[r²SCAN] ZnAlPSe (space group #160), ε_biax = +1.6% in the (0001) plane: volume = 21.9 Å3/atom
[HSE] Ge7C (space group #6): volume = 19.8 Å3/atom
[HISS] B2 PdCu (space group #221), ε_biax = -0.5% in the (111) plane: volume = 13.4 Å3/atom [expt.: unstrained PdCu (Pm-3m): volume 13.34 Å³/atom (diffraction)]
[GGA-PBEsol] SnGe5S2Te4 (space group #8), uniaxial strain ε = -2% along [100] (remark: doubtful: the cells may differ in a second way, such as a distortion that only some of them made, so their differences needn't come from the stated change): volume = 24.8 Å3/atom
[PET-OMat-S (machine-learned potential)] NbCoRuSi2 (space group #119): volume = 14.0 Å3/atom
[PET-OMAD-S (machine-learned potential)] Co2N (space group Pnnm), +2.4% biaxial strain in the (001) plane: volume = 9.0 Å3/atom [expt.: unstrained Co2N (Pnnm): volume 9.52 Å³/atom (diffraction)]
[HSE] SrLaAg2Ga2 (space group #164): volume = 25.5 Å3/atom
[HSEsol] BaCO3 (space group R3m), -1% biaxial strain in the (0001) plane: volume = 14.6 Å3/atom [expt.: unstrained BaCO3 (Pnma): volume 15.23 Å³/atom (298 K, diffraction)]
[HSEsol+SOC] TiReSn2S8 (space group #12): volume = 21.2 Å3/atom
[r2SCAN+rVV10] WCo2 (space group #227): volume = 12.2 Å3/atom
[PET-OMAD-S (machine-learned potential)] Cu2HgSnSe2Te2 (space group #42): volume = 26.8 Å3/atom
[PET-MAD-S 1.6 (machine-learned potential)] Sc2LiGa3 (space group #156): volume = 17.8 Å3/atom
[DFT-LDA] ordered Ge0.875Si0.125 (space group #160): volume = 21.5 Å3/atom
[GGA-PBEsol] BaS (space group #160): volume = 31.5 Å3/atom [expt.: BaS (Fm-3m): volume 32.58 Å³/atom (diffraction)]
[HISS+SOC] ordered InAs0.8Sb0.2 (space group #119): volume = 29.1 Å3/atom
[r²SCAN] Lu2Ni2Te (space group #187): volume = 21.0 Å3/atom
[rVV10] InHSe (space group #2): volume = 24.9 Å3/atom
[optB88-vdW] Cs2TiF6 (space group #164): volume = 18.3 Å3/atom [expt.: volume 18.59 Å³/atom (295 K, diffraction)]
[rev-vdW-DF2] AuAg (space group #187): volume = 21.6 Å3/atom
[PET-OMat-S (machine-learned potential)] LuZr3In2 (space group P-3m1): volume = 23.3 Å3/atom
[r²SCAN] Si6CSn2Ge3 (space group #5), ε_biax = +0.8% in the (001) plane: volume = 20.9 Å3/atom
[GGA-PBEsol] Sc2RuIn (space group #123), P = 1 GPa: volume = 18.7 Å3/atom [expt.: Sc2RuIn (P4/mmm) at ambient pressure: volume 19.23 Å³/atom (293 K, diffraction)]
[HSE] RhCd2Zn3 (space group #123): volume = 16.6 Å3/atom
[rVV10] HfSnPt2Se8 (space group #10), uniaxial strain ε = -1.2% along [100]: volume = 24.3 Å3/atom
[r²SCAN] Sr3Ti2SnO9 (space group #164), uniaxial strain ε = -1.2% along [11-20]: volume = 12.3 Å3/atom
[SevenNet-l3i5 (machine-learned potential)] WRuAl (space group #151): volume = 14.9 Å3/atom
[SevenNet-0 (machine-learned potential)] Rb2LiGaF6 (space group #225): volume = 14.4 Å3/atom [expt.: Rb2LiGaF6 (R-3m): volume 14.17 Å³/atom (diffraction)]
[MS1] LaLiOSe (space group #129): volume = 18.9 Å3/atom
[r²SCAN] Cd4Hg2Se2Te3S (space group #5): volume = 31.5 Å3/atom
[PET-OMAD-S (machine-learned potential)] MoIrZn (space group #99): volume = 14.2 Å3/atom
[SevenNet-0 (machine-learned potential)] SrSnNb2O8 (space group #12): volume = 17.3 Å3/atom
[PET-OMAD-S (machine-learned potential)] SrMg2SbBi (space group #156): volume = 30.4 Å3/atom